Computed values

SnGeBi4Te8, sheet, -1% uniaxial strain along a shortest lattice vector | PET-OMAD-S (machine-learned potential) | energy difference ΔE with respect to the unstrained lattice: 0.388 meV atom⁻¹ | uniaxial membrane stress (negative in compression): -0.534 N/m
chair graphane (CH), shear strain of +4.5% between the [11-20] and [1-100] directions | SevenNet-0+D3(BJ) (machine-learned potential) | energy difference ΔE with respect to the unstrained lattice: 6.002 meV atom⁻¹ | shear stress component: 7.406 GPa
hexagonal MoS2Te2W (P-6m2, #187), +1% uniaxial strain parallel to [0001] | DFT-LDA (remark: without LO-TO splitting) | top zone-centre optical mode: 439 cm⁻¹
rhombohedral ordered Ge0.25Si0.75C (R3m, #160), under an applied pressure of 20 GPa | DFT (PBEsol) | volume change: -9.402 %
tetragonal BaO3Ti (P4mm, #99), (110)-plane biaxial strain: -2% | rigid-ion Morse (force field) (remark: doubtful) | energy difference ΔE with respect to the unstrained lattice: 11.62 meV atom⁻¹ | mean in-plane normal stress in the tension-positive convention: -7.475 GPa
Pb3Zr2TiO9 (Amm2), -1.5% biaxial strain in the (001) plane | DFT (PBE) | volume per atom: 14.0 Å³/atom
orthorhombic BiS4Ta (Cmmm, #65) | MACE-MPA-0 (machine-learned potential) | formation enthalpy: -0.54 eV/atom
rhombohedral Ba2BiO6Ta (R-3, #148), (0001)-plane biaxial strain: -3% | DFT (PBE) | calculated band gap: 2.47 eV; vs experiment: Ba2BiO6Ta (R-3): band gap = 3.2 eV (film, 40 nm, optical absorption)
monoclinic Ag2CuSn (Pm, #6), (001)-plane biaxial strain: -1.2% | r2SCAN meta-GGA (remark: doubtful) | energy difference ΔE with respect to the unstrained lattice: 1.250 meV atom⁻¹
monoclinic As2O7Zn2 (C2/m, #12) | HSE06 hybrid DFT | calculated direct band gap: 3.979 eV
LiCa2LaTi4O12 (I4/mmm), at 4 GPa | PET-OMat-S (machine-learned potential) | volume per atom: 11.5 Å³/atom
tetragonal ordered AlP0.5As0.5 (P-4m2, #115) | RPBE | volume per atom: 22.7 Å³/atom
tetragonal Bi4CaCu2Sr (P4mm, #99) | DFT (PBE) | calculated band gap: 0.00 eV
ordered MoS0.5Se1.5, freestanding sheet, biaxial strain ε∥ = +0.8% | r2SCAN meta-GGA (remark: doubtful) | ionization potential: 5.87 eV
rhombohedral Fe3Li3O8Te (R-3m, #166), +1.6% uniaxial strain parallel to [0001] | CHGNet 0.3.0 (machine-learned potential) | energy difference ΔE with respect to the unstrained lattice: 0.544 meV atom⁻¹ | axial stress under uniaxial loading (tensile positive): 1.044 GPa
Cs2SnBr3I3 (Fmm2) | HSE06@PBE | calculated band gap: 1.33 eV; vs experiment: Cs2SnBr3I3 (cubic, Fm-3m): band gap = 1.43 eV
orthorhombic CoFeNiPt (Pmmm, #47) | DFT-LDA | volume per atom: 11.6 Å³/atom
rhombohedral Cd2Pb2SnTe5 (R3m, #160) | PET-MAD-S 1.6 (machine-learned potential) | wavenumber of the lowest-lying optical phonon at the Brillouin zone centre (negative if imaginary): 26.56 cm⁻¹
cubic CGaSc3 (Pm-3m, #221) | DFT (PBE) (remark: doubtful) | N(E) within ~0.2 eV of EF: 0.158 states/eV per atom
orthorhombic Se (Pmc21, #26), under an applied pressure of 1.5 GPa | DFT-LDA | total DOS at the Fermi energy: 0.482 states/eV per atom
WTe2 (R3m) | DFT-LDA | elastic constant C33: 59.71 GPa | elastic constant C44: 23.65 GPa
rhombohedral ordered Cd0.5Zn0.5Se (R3m, #160), (0001)-plane biaxial strain: +2% | HSE06@PBE | calculated direct band gap: 1.673 eV; vs experiment: unstrained Cd0.5Zn0.5Se (alloy, F-43m): band gap = 2.1 eV (experimental value quoted from Adachi's 2009 compilation)
rhombohedral CrFe3O6 (R3, #146) | vdW-DF-cx | calculated band gap: 0.00 eV
L21 AlAu2Mn | DFT (PBE) | formation enthalpy: -0.26 eV/atom